PBEsol predicts that ordered Zn0.5Cd0.5Se in R3m, rhombohedral (2/2 superlattice) has a mean atomic volume of 25.2 Å3/atom.
PBEsol predicts that NiZr in P2_1/m, monoclinic has a formation energy from the elements of -0.48 eV atom⁻¹. When NiZr (Cmcm) is measured, the formation enthalpy is -101 kJ/mol (give or take 0.016, by direct synthesis calorimetry).